Computed values

Within PBE, MnMoO4 (Cmmm, No. 65) is found to have a net magnetic moment of 0.5 μB/atom.
Within PBEsol, GaLuO3 (P6_3/mmc, No. 194) ([1-100] axis strained by -3.6%, remaining dimensions unchanged) is found to have a lowest optical phonon at the zone centre (negative if imaginary) of 72.30 cm⁻¹.
Within rigid-ion Morse (force field), GeO4Si (I4_1md, No. 109) (uniaxial strain ε = -1% along [001]) is found to have an energy relative to the unstrained cell of 1.296 meV/atom and a uniaxial stress, positive in tension of -4.727 GPa.
hexagonal Bi2Ge2Te5 (-1% (0001) biaxial strain) was studied in rev-vdW-DF2, where its energy relative to the unstrained cell equals 1.488 meV/atom and its mean in-plane stress, positive in tension equals -0.741 GPa.
CCo3Pt3 (Fd-3m, No. 227) was studied in PBE, where its largest spin moment on one atom equals 1.880 μB.
Within EAM (force field), Co2FePt (Cm, No. 8) is found to have a shear modulus (Hill average) of 44.21 GPa and a Young's modulus (Hill average) of 122.6 GPa.
Within HSE06@PBE, Br3Cl3Cs2Ge2 (Cm, No. 8) (at 1 GPa) is found to have a calculated band gap of 0.9 eV.
CuH2OCl (Cmcm) was studied in HSE06, where its calculated smallest direct gap equals 3.135 eV.
Within HSE06, a sheet of CrS2 is found to have a net magnetic moment of 0.7 μB/atom.
Within LDA, AsBiGaIn (P3m1, No. 156) is found to have a volume of 29 Å³/atom.
Experimentally, NiSi (Pnma) has a formation enthalpy of -86.3 kJ/mol, or -0.447 eV/atom. Within optB86b-vdW, CsCl-type nickel monosilicide is found to have a formation energy of -0.3 eV/atom.
GeO3Ti (Pm-3m, No. 221) was studied in PBE, where its calculated band gap equals 2.0 eV.
Within LDA, delta-niobium nitride is found to have a density of states within about 0.2 eV of the Fermi level of 0.435 states/eV per atom and a mean Fermi velocity of 8.983 10⁵ m/s.
Within PBE0, MoO8TaV (P1, No. 1) (P1 configuration, 100% heteroatomic pairs) (remark: doubtful: the cells may differ in a second way, such as a distortion that only some of them made, so their differences needn't come from the stated change) is found to have a calculated band gap of 3.2 eV.
Within MACE-MPA-0+D3(BJ) (machine-learned potential), Ce2O6Ti (P-3m1, No. 164) is found to have an elastic constant C44 of 112.9 GPa, a Poisson's ratio (Hill average) of 0.344, a longitudinal speed of sound in a polycrystal of 6.675 km/s, a transverse speed of sound in a polycrystal of 3.251 km/s and an elastic Debye temperature of 475.1 K.
Within RPBE, Ta2WGe6 (C222) is found to have a volume of 17 Å³/atom.
AlAsIn3Sb3 (R3m, No. 160) was studied in PET-OMat-S (machine-learned potential), where its bulk modulus equals 51 GPa.
Within r2SCAN, HfN3NbTi (P-3m1, No. 164) is found to have a volume of 11 Å³/atom.
nickeline (nickel arsenide) was studied in PBE (remark: without LO-TO splitting), where its highest zone-center phonon frequency equals 289 cm-1.
Cu (Fm-3m) was studied in PBE, where its density of states within about 0.2 eV of the Fermi level equals 0.298 states/eV per atom and its mean Fermi velocity equals 10.90 10⁵ m/s.
MoN3Zr2 (P-3m1, No. 164) was studied in PBE, where its density of states within about 0.2 eV of the Fermi level equals 0.494 states/eV per atom.
AuIn (Cmmm, No. 65) (at 3 GPa) was studied in PBE, where its longest distance from Au to its first shell of neighbours equals 3.024 Å and its change in volume equals -5.606 %.
Within PBEsol, HgIn4MgS8 (F-43m, No. 216) ((110)-plane biaxial strain: +4.5%, cell clamped out of plane) is found to have a mean electron effective mass of 0.06 m_e.
AgAl3 (P4/mmm, No. 123) was studied in PBE, where its volume equals 17 Å³/atom.